{"formula": "Ruddlesden–Popper Ba3Hf2S7", "sg": "I4/mmm, no. 139", "xc": "HSE06 hybrid DFT", "calculated band gap [eV]": 1.5}
{"formula": "C6H14P4O4Te2", "sg": "P-1, no. 2", "xc": "DFT-LDA", "remark": "doubtful", "directionally averaged hole effective mass (harmonic mean) [m_0]": 2.114}
{"formula": "Ta4TiNbFe2", "sg": "P4/mmm", "xc": "GGA-PBEsol", "lattice constant a [Å]": 3.103, "lattice constant c [Å]": 12.87, "density [g/cm^3]": 13.08, "average nearest-neighbor distance ⟨d_NN⟩ [Å]": 2.688}
{"formula": "PdCu5Sn2", "sg": "Pmm2, no. 25", "xc": "SevenNet-l3i5 (machine-learned potential)", "formation enthalpy [eV per atom]": -0.1}
{"formula": "Y2ScZn6Al6", "sg": "Fmmm, no. 69", "case": "under uniaxial strain of +1.2% in the [001] direction", "xc": "HSE06 hybrid DFT", "calculated band gap [eV]": 0.0}
{"formula": "C9H4IN3S2", "sg": "P21/c, no. 14", "xc": "DFT-LDA", "remark": "doubtful: it includes the strain energy of another functional's geometry", "formation enthalpy [eV per atom]": 0.1}
{"formula": "SnPd2Cu", "sg": "P4/mmm, no. 123", "xc": "PET-MAD-S 1.6 (machine-learned potential)", "elastic modulus C44 [GPa]": 56.90, "Hill-averaged Poisson ratio": 0.342, "longitudinal wave speed c_L in a polycrystal [km/s]": 4.130, "shear sound speed (polycrystalline) [km/s]": 2.022, "elastic-constant Debye temperature T_D [K]": 271.6}
{"formula": "In3Al3P4As2", "sg": "P3m1", "case": "+2% biaxial strain in the (0001) plane", "xc": "PBEsol+D3", "calculated band gap [eV]": 0.8}
{"formula": "Au (gold)", "sg": "Fm-3m, no. 225", "xc": "HSEsol", "calculated band gap [eV]": 0.0, "experimental value": "band gap 0 eV (a metal, no gap)"}
{"formula": "chalcopyrite copper aluminum telluride", "case": "under uniaxial strain of -1.6% in the [100] direction", "xc": "r2SCAN meta-GGA", "atomic volume [Å³ per atom]": 27}
{"formula": "Ag2AlGaO4", "sg": "R-3m", "xc": "HSE06 hybrid DFT", "lattice constant a [Å]": 2.942, "lattice constant c [Å]": 36.92, "density [g/cm^3]": 6.776, "average nearest-neighbor distance ⟨d_NN⟩ [Å]": 1.994}
{"formula": "Au8Mg3", "sg": "C2/m, no. 12", "xc": "PET-OMat-S (machine-learned potential)", "bulk modulus [GPa]": 107}
{"formula": "C10H8Br2Fe", "sg": "P21, no. 4", "case": "at p = 1 GPa", "xc": "PET-OMat-S+D3(BJ) (machine-learned potential)", "remark": "without LO-TO splitting", "maximum zone-center phonon frequency (no LO-TO splitting) [cm⁻¹]": 3202, "experimental value": "C10H8Br2Fe (P21) at ambient pressure: highest zone-centre phonon 3110 cm⁻¹ (powder, 295 K, FTIR in KBr pellet)"}
{"formula": "CsPbBr3 (cesium lead tribromide)", "sg": "P4/mbm, no. 127", "case": "under uniaxial strain of -2% in the [001] direction", "xc": "PET-MAD-S 1.6 (machine-learned potential)", "ΔE vs. the undeformed cell [meV atom⁻¹]": 2.237, "uniaxial stress (tension positive) [GPa]": -0.879}
{"formula": "Al3N2P", "sg": "Cmc21, no. 36", "case": "at the lattice parameters of Ga3N2P", "xc": "HSE06 hybrid DFT", "calculated direct gap E_g,dir [eV]": 3.666}
{"formula": "rhombohedral lanthanum orthoferrite", "xc": "MS-B86bl", "calculated band gap [eV]": 0.0}
{"formula": "Pb2ZrSnO6", "sg": "Pmm2", "case": "-1% biaxial strain in the (001) plane", "xc": "SevenNet-l3i5+D3(BJ) (machine-learned potential)", "ΔE vs. the undeformed cell [meV atom⁻¹]": 2.307, "average in-plane stress (tensile positive) [GPa]": -2.590}
{"formula": "CuAsS4", "sg": "C2/m, no. 12", "xc": "r2SCAN+D3(BJ)", "atomic volume [Å³ per atom]": 18}
{"formula": "RbTlZn2Sb2", "sg": "P-3m1, no. 164", "xc": "PET-OMat-S (machine-learned potential)", "formation enthalpy [eV per atom]": -0.2}
{"formula": "Ni2PtAl3", "sg": "Cmmm, no. 65", "xc": "HSE06 hybrid DFT", "atomic volume [Å³ per atom]": 13}
{"formula": "FeCo3Ni", "sg": "P21/m, no. 11", "xc": "GGA-PBEsol", "net spin moment [μB/atom]": 1.6}
{"formula": "stannite-type Ag2ZnGeS4", "xc": "r2SCAN meta-GGA", "directionally averaged hole effective mass (harmonic mean) [m_0]": 0.399}
{"formula": "Ba3Cu6SiGe2", "sg": "C2/m, no. 12", "xc": "SOGGA11", "calculated band gap [eV]": 0.0}
{"formula": "CoRh", "sg": "P4/nmm, no. 129", "xc": "DFT-LDA", "orbital magnetic moment of the most magnetic element [μ_B]": 0.062, "Hill-averaged Poisson ratio": 0.268, "longitudinal wave speed c_L in a polycrystal [km/s]": 6.481, "shear sound speed (polycrystalline) [km/s]": 3.648, "elastic-constant Debye temperature T_D [K]": 532.3}
{"formula": "HfMoSn2Se8", "sg": "C2/m", "case": "-2.25% biaxial strain in the (010) plane", "xc": "r2SCAN+rVV10", "atomic volume [Å³ per atom]": 24}
{"formula": "C5H10N10O2", "sg": "P-1, no. 2", "xc": "rVV10", "formation enthalpy [eV per atom]": 0.0}
{"formula": "C10H16N2O2", "sg": "P-1, no. 2", "case": "at p = 1 GPa", "xc": "vdW-DF-cx", "calculated direct gap E_g,dir [eV]": 2.818}
{"formula": "SrPdBr6", "sg": "R-3, no. 148", "case": "uniaxial ε_[1-100] = +2%, ε_⊥ = 0", "xc": "GGA-PBEsol", "calculated band gap [eV]": 0.8}
{"formula": "Fe2Rh3Pt2", "sg": "C2/m", "xc": "HSE06 hybrid DFT", "remark": "not the ground state", "atomic volume [Å³ per atom]": 14}
{"formula": "carbon dioxide-III", "sg": "Cmce, no. 64", "case": "at p = 2 GPa", "xc": "HISS", "average electron effective mass [m_0]": 0.73}
{"formula": "FeRh2In", "sg": "Fm-3m, no. 225", "xc": "GGA-PBEsol", "mean density of states in a window of roughly ±0.4 eV centred on E_F [states/eV per atom]": 1.015, "spin polarisation in the vicinity of the Fermi level [%]": -75.81, "largest single-site spin moment (m_max) [μ_B]": 3.209, "spin-orbit-induced magnetic anisotropy energy (positive for an easy axis) [meV atom⁻¹]": 0.000, "E_MCA/V (easy axis positive) [MJ/m³]": 0.000, "orbital magnetic moment of the most magnetic element [μ_B]": 0.095}
{"formula": "Ba2SiO2S2", "sg": "P21/m, no. 11", "xc": "r2SCAN meta-GGA", "average electron effective mass [m_0]": 0.69}